When Ru₃Te₅Se (space group Cm, #8) is calculated with PET-OMat-S (machine-learned potential), the ΔEf is -0.23 eV per atom.
When O2-type lithium cobalt dioxide (biaxially strained by -0.75% in the (0001) plane) is calculated with rSCAN, the calculated band-gap energy is 1.89 eV.
We ran PET-MAD-S 1.6 (machine-learned potential) on W₂TiGeSi₅ (space group I4mm, #107) and found that its elastic stiffness c44 is 173.4 GPa, its polycrystalline Poisson's ratio ν (Hill average) is 0.173, its longitudinal sound velocity vl (polycrystalline) is 6.517 km s⁻¹, its transverse elastic wave velocity in the polycrystal is 4.096 km s⁻¹ and its Debye temperature from elastic constants is 560.3 K.
When NbWMo₂S₈ (space group P-6m2, #187) is calculated with GFN1-xTB (tight binding), the average volume per atom is 17.2 Å^3/atom.
We ran PET-OMat-S (machine-learned potential) on GaAl₂P₂N (space group Imm2, #44) (remark: without LO-TO splitting) and found that its highest-frequency Γ mode without LO–TO splitting is 513 cm-1.
When PbSi₄CGe₄ (space group R3m, #160) is calculated with r2SCAN, the average volume per atom is 21.0 Å^3/atom.
When Au₅Cu (space group R32, #155) is calculated with PET-OMAD-S (machine-learned potential), the average volume per atom is 16.2 Å^3/atom.
We ran MACE-MPA-0 (machine-learned potential) on TaIrO₄ (space group P2₁/c, #14) and found that its bulk modulus B is 262 GPa.
We ran HSE06@PBE on Sn2SSe3 (space group C2) and found that its calculated lowest direct bandgap is 2.035 eV.
When In₂GaP₃ (space group Imm2, #44) (uniaxial strain ∥ [010]: +1.6%) is calculated with GW (G0W0 from PBE), the calculated lowest direct bandgap is 1.454 eV.
We ran PBEsol on Ge5Si7 (space group Cm) and found that its average volume per atom is 21.1 Å^3/atom.
Experimentally, MnO2 (P42/mnm) has an ordered moment of 2.34 μB (rutile, for Mn, neutron scattering). When β-manganese(IV) oxide is calculated with PW91, the D(E) averaged from about 0.2 eV below to about 0.2 eV above EF is 0.214 states/eV per atom and the maximum spin magnetic moment on a single atom is 2.415 μB.
When face-centered cubic wolfram is calculated with revTPSS, the D(E) averaged from about 0.2 eV below to about 0.2 eV above EF is 1.258 states/eV per atom and the avg. Fermi velocity vF is 4.842 10⁵ m/s.
We ran WC on a freestanding sheet of SnSe (stannous selenide) (in-plane strain: +4.5%, biaxial) (remark: doubtful: the k-points may have missed a band edge, or a crossing of bands) and found that its calculated lowest direct bandgap is 1.125 eV.
Experimentally, NaF (Fm-3m) has an electronic permittivity of 1.7 (square of refractive index) and a refractive index of 1.326 (at 589 nm). We ran r2SCAN+D3(BJ)-ATM on B1 sodium fluoride and found that its average ε∞ is 1.828, its long-wavelength index of refraction (isotropic average) is 1.352 and its refractive index difference ne − no is 0.000.
We ran r2SCAN+D3(BJ) on BiAlSb2Te6 (space group R3m) (+2.4% biaxial strain in the (0001) plane) and found that its average volume per atom is 32.5 Å^3/atom.
We ran PET-OMAD-S (machine-learned potential) on Cs₂Tl₂BrCl₅ (space group I4mm, #107) (uniaxial strain ∥ [100]: -3.6%) and found that its strain energy is 1.738 meV/atom and its uniaxial normal stress (compression negative) is -0.412 GPa.
We ran PBEsol on HgZnSSe (space group R3m, #160) (uniaxial strain ∥ [0001]: -2.4%) and found that its lowest zone-center optical phonon frequency (negative if imaginary) is 29.30 cm-1.
When HfZrN₂ (space group C2/m, #12) is calculated with PET-OMAD-S (machine-learned potential), the bulk modulus B is 234 GPa.
When Hf₃SnO₈ (space group Cmmm, #65) is calculated with PBEsol, the average volume per atom is 10.7 Å^3/atom.
We ran PBE on a freestanding sheet of VAsI and found that its D(E) averaged from about 0.2 eV below to about 0.2 eV above EF is 1.396 states/eV per atom, its spin polarization around the Fermi energy is 99.84 % and its maximum spin magnetic moment on a single atom is 1.216 μB.
When Janus SnSSe (space group P3m1, #156) is calculated with rev-vdW-DF2, the bulk modulus B is 34 GPa.
We ran SevenNet-0 (machine-learned potential) on TiYAl₂O₆ (space group P-3m1, #164) and found that its Voigt–Reuss–Hill shear modulus is 75.96 GPa, its E_VRH is 199.7 GPa, its elastic stiffness c11 is 243.7 GPa, its elastic stiffness c12 is 130.8 GPa, its elastic stiffness c13 is 147.9 GPa and its elastic stiffness c33 is 282.0 GPa.
When BaPbHf₂O₆ (space group I4mm, #107) is calculated with PW91 (remark: doubtful), the harmonic mean of the directional hole effective masses is 1.160 m0.
We ran LDA on BiCoO₃ (bismuth cobaltate) (space group R3c, #161) (remark: doubtful: the average over energy may be far from the value at the Fermi level itself, and can even change the other way) and found that its D(E) averaged from about 0.2 eV below to about 0.2 eV above EF is 0.358 states/eV per atom.
When YSc₂Al₃N₆ (space group Cm, #8) is calculated with PBEsol, the ΔEf is -1.39 eV per atom.
When Rb₅Cl₃Br₂ (space group Immm, #71) (lattice parameters set to K₅Cl₃Br₂ values) is calculated with HSE06@PBE, the calculated lowest direct bandgap is 6.023 eV.
We ran PBEsol on CoNiSi (space group F-43m, #216) (remark: doubtful) and found that its magnetic moment per atom is 0.38 μB/atom.
We ran PBE on YAl₂N₃ (space group P-3m1, #164) and found that its bulk modulus B is 200 GPa.
We ran PBEsol on rock-salt VO (space group Fm-3m) and found that its N(EF) is 1.131 states/eV per atom and its avg. Fermi velocity vF is 4.562 10⁵ m/s.
When Zr₄VCr₂N₇ (space group C2/m, #12) is calculated with PBEsol, the ΔEf is -1.33 eV per atom.
In the lab, MgCO3 (R-3c) shows a highest zone-centre phonon of 1446 cm⁻¹ (single crystal, Raman). When magnesite (magnesium carbonate) is calculated with PBE (remark: without LO-TO splitting), the highest-frequency Γ mode without LO–TO splitting is 1416 cm-1.